Computed values

We ran r2SCAN+rVV10 on the titanium telluride TiTe5 (space group P2/m) and found that its formation energy per atom is -0.35 eV per atom.
When the gadolinium manganese aluminum silicide Gd2MnAl4Si2 (space group I4/mmm) is calculated with r2SCAN, the formation energy per atom is -0.48 eV per atom.
We ran r2SCAN+rVV10 on InSb2Se3 (space group C2/m) and found that its formation energy per atom is -0.23 eV per atom.
When the magnesium nickel tantalum oxide Mg2Ni2Ta2O9 (space group P-3c1) is calculated with r2SCAN+U, the formation energy per atom is -2.67 eV per atom.
When Bi2AlS4Cl (space group C2/m) is calculated with HSE06+D3, the formation energy per atom is -0.82 eV per atom.
When the lanthanum titanium nitride La4TiN5 (space group I4) is calculated with r2SCAN, the formation energy per atom is -1.52 eV per atom.
When the hafnium boride HfB (space group R-3m) is calculated with r2SCAN, the formation energy per atom is -0.77 eV per atom. As measured, HfB (phase not stated) has a formation enthalpy of -47 kcal/mol (298 K).
We ran r2SCAN+rVV10 on Cs8MnAu8I15Br8 (space group P1) and found that its formation energy per atom is -0.90 eV per atom.
We ran r2SCAN on the scandium iridium rhenium oxide Sc17Ir6ReO36 (space group P1) and found that its formation energy per atom is -2.89 eV per atom.
When the Mg-Au-Sn compound Mg3Au2Sn (space group P4/mmm) is calculated with r2SCAN, the formation energy per atom is -0.44 eV per atom.
We ran r2SCAN+D4 on LuSb24As7S48 (space group Cm) and found that its formation energy per atom is -0.33 eV per atom.
When Ag4AlIr3(SO4)8 (space group C2/m) is calculated with HSE06, the formation energy per atom is -1.20 eV per atom.
When orthorhombic perovskite SmFeO3 is calculated with r2SCAN+U, the formation energy per atom is -2.84 eV per atom. As measured, it has a formation enthalpy of -1355 kJ/mol (298.15 K, solid-state electrochemical cells and DSC).
We ran r2SCAN+rVV10 on the palladium aluminum bismuth phosphide PdAl31Bi16P16 (space group C2) and found that its formation energy per atom is -0.28 eV per atom.
When η-carbide Mo3Ni3C is calculated with revTPSS, the formation energy per atom is -0.10 eV per atom.
We ran r2SCAN on the La-Ir-Cu compound La2IrCu3 (space group Fmmm) and found that its formation energy per atom is -0.35 eV per atom.
We ran HSE06+D3 on Sn2Sb2Te4Se (space group P-3m1) and found that its formation energy per atom is -0.24 eV per atom.
We ran HSE06+D3 on ZnPd7Se16O40 (space group P-1) and found that its formation energy per atom is -0.68 eV per atom.
We ran r2SCAN+rVV10 on the erbium silver telluride ErAgTe2 (space group P-42_1m) and found that its formation energy per atom is -1.05 eV per atom.
We ran r2SCAN on the calcium yttrium niobium oxide Ca2YNbO6 (space group P2_1/c) and found that its formation energy per atom is -3.39 eV per atom.
We ran r2SCAN+D4 on the niobium selenide Nb3Se2 (space group P-3m1) and found that its formation energy per atom is -0.45 eV per atom.
We ran r2SCAN on Hf15PdC8N8 (space group P1) and found that its formation energy per atom is -1.42 eV per atom.
When cubic perovskite BaNbO3 (space group Pm-3m) is calculated with r2SCAN, the formation energy per atom is -3.13 eV per atom.
We ran PBEsol on the Y-Cr-Au compound Y15CrAu16 (space group Fm-3m) and found that its formation energy per atom is -0.79 eV per atom.